rhombohedral Mg₂Hg₂ZnTe₅ (magnesium mercury zinc telluride) [R3m, #160] (R3m order with 25% unlike pairs) was studied in DFT (r2SCAN), where its average volume per atom equals 33.4 Å³/atom.
Within DFT (r2SCAN), ScNi3Ga2 [P63/mmc] (-2% uniaxial strain along [0001]) is found to have an average volume per atom of 13.3 Å³/atom.
monoclinic Br₄Cl₂LaLu [C2, #5] was studied in r2SCAN+D3(BJ), where its average volume per atom equals 35.1 Å³/atom.
rhombohedral AgCuCl₆ (silver copper chloride) [R3̄, #148] (at 1.5 GPa) was studied in GFN1-xTB (tight binding), where its average volume per atom equals 21.4 Å³/atom.
Within SevenNet-0 (machine-learned potential), tetragonal AlBaCa₂FO₄ [I4/mcm, #140] is found to have an average volume per atom of 13.8 Å³/atom.
Cu2CdSiTe4 [C2] was studied in hybrid DFT (HSE06), where its average volume per atom equals 28.4 Å³/atom.
Within DFT (r2SCAN), cubic Sr-Mn-In compound SrMnIn₃ [Pm3̄m, #221] is found to have an average volume per atom of 27.3 Å³/atom.
triclinic Re-W-Cr compound ReWCr₁₀ [P1̄, #2] (+1% biaxial strain in the (001) plane) was studied in DFT (r2SCAN), where its average volume per atom equals 12.2 Å³/atom.
cubic Ti-Mn-Fe-Pt compound TiMnFePt [F4̄3m, #216] (+1.5% biaxial strain in the (001) plane) was studied in rVV10, where its average volume per atom equals 14.3 Å³/atom.
Within DFT (PBEsol), rhombohedral CHfSiV [R3m, #160] is found to have an average volume per atom of 13.3 Å³/atom.
Within SevenNet-l3i5 (machine-learned potential), tetragonal LiFe₂B₂ (lithium iron boride) [I4/mmm, #139] is found to have an average volume per atom of 9.5 Å³/atom.
triclinic C₃S₈ [P1̄, #2] (at 1 GPa) was studied in r2SCAN+D3(BJ), where its average volume per atom equals 19.2 Å³/atom. Experimentally, C3S8 (P-1) at ambient pressure has a volume of 20.98 Å³/atom (diffraction).
Within rev-vdW-DF2, monoclinic ordered GeSe₀.₂₅Te₀.₇₅ [Pm, #6] (-1.6% uniaxial strain along [100]) is found to have an average volume per atom of 26.5 Å³/atom.
Within SevenNet-0 (machine-learned potential), monoclinic Fe-Pt-Ni compound Fe₄PtNi₅ [C2/m, #12] is found to have an average volume per atom of 11.7 Å³/atom.
Within GAM, orthorhombic Mg₃MoN₃ (magnesium molybdenum nitride) [Cmcm, #63] (remark: doubtful: it relaxed to a cell whose proportions differ from the given one's by over 8%) is found to have an average volume per atom of 12.3 Å³/atom.
monoclinic CdCs₂Se₃SnTe [P2₁, #4] was studied in hybrid DFT (HSE06), where its average volume per atom equals 36.3 Å³/atom.
rhombohedral CoPd₂PtTe₆ (cobalt palladium platinum telluride) [R3̄, #148] (at 0.5 GPa) was studied in DFT (PBEsol), where its average volume per atom equals 22.2 Å³/atom.
TiCoGe [P-62m] (at 2.5 GPa) was studied in PET-OMat-S (machine-learned potential), where its average volume per atom equals 13.6 Å³/atom.
CsCrTeO6 [P312] (at 5 GPa) was studied in hybrid DFT (HSE06), where its average volume per atom equals 15.4 Å³/atom.
rhombohedral Cd₃PbS₃Se [R3m, #160] (at 4 GPa) was studied in DFT (r2SCAN), where its average volume per atom equals 26.7 Å³/atom.
tetragonal AgCu₂AlTe₄ (silver copper aluminum telluride) [I4̄2m, #121] was studied in DFT (r2SCAN), where its average volume per atom equals 27.7 Å³/atom.
tetragonal Ti₄N₃ (titanium nitride) [I4/mmm, #139] was studied in DFT (PBEsol), where its average volume per atom equals 10.6 Å³/atom.
tetragonal V-Sn compound VSn₄ [I4̄2m, #121] (-1% uniaxial strain along [100]) was studied in DFT (PBEsol), where its average volume per atom equals 23.6 Å³/atom.
Within DFT (r2SCAN), Pu2SOBr2 [P-4m2] is found to have an average volume per atom of 24.1 Å³/atom.
RaSr2PdO5 [Immm] (-1.6% uniaxial strain along [010]) was studied in DFT (r2SCAN), where its average volume per atom equals 15.5 Å³/atom.
Within DFT-LDA, tetragonal RuSe₂ (ruthenium selenide) [P4₂/mnm, #136] is found to have an average volume per atom of 19.4 Å³/atom. Experiment gives RuSe2 (Pa-3) a volume of 17.42 Å³/atom (diffraction).
tetragonal Ge₂La₂Lu₂O [I4/mmm, #139] was studied in DFT (r2SCAN), where its average volume per atom equals 23.4 Å³/atom.
Within DFT (PBEsol), monoclinic Ta-Co-Mo compound Ta₂CoMo₆ [C2/m, #12] is found to have an average volume per atom of 15.3 Å³/atom.
monoclinic Sc₆Se₄Te [C2/m, #12] was studied in r2SCAN+rVV10, where its average volume per atom equals 21.8 Å³/atom.
tetragonal Sr₂WO₄ (strontium tungsten oxide) [I4/mmm, #139] (+2% biaxial strain in the (100) plane) was studied in DFT (PBEsol), where its average volume per atom equals 14.3 Å³/atom.
FeRh4AuGa2 [P4/mmm] was studied in DFT (PBEsol), where its average volume per atom equals 13.8 Å³/atom.
Within BEEF-vdW, trigonal SSe₇Sn₃Ta [P3m1, #156] is found to have an average volume per atom of 27.7 Å³/atom.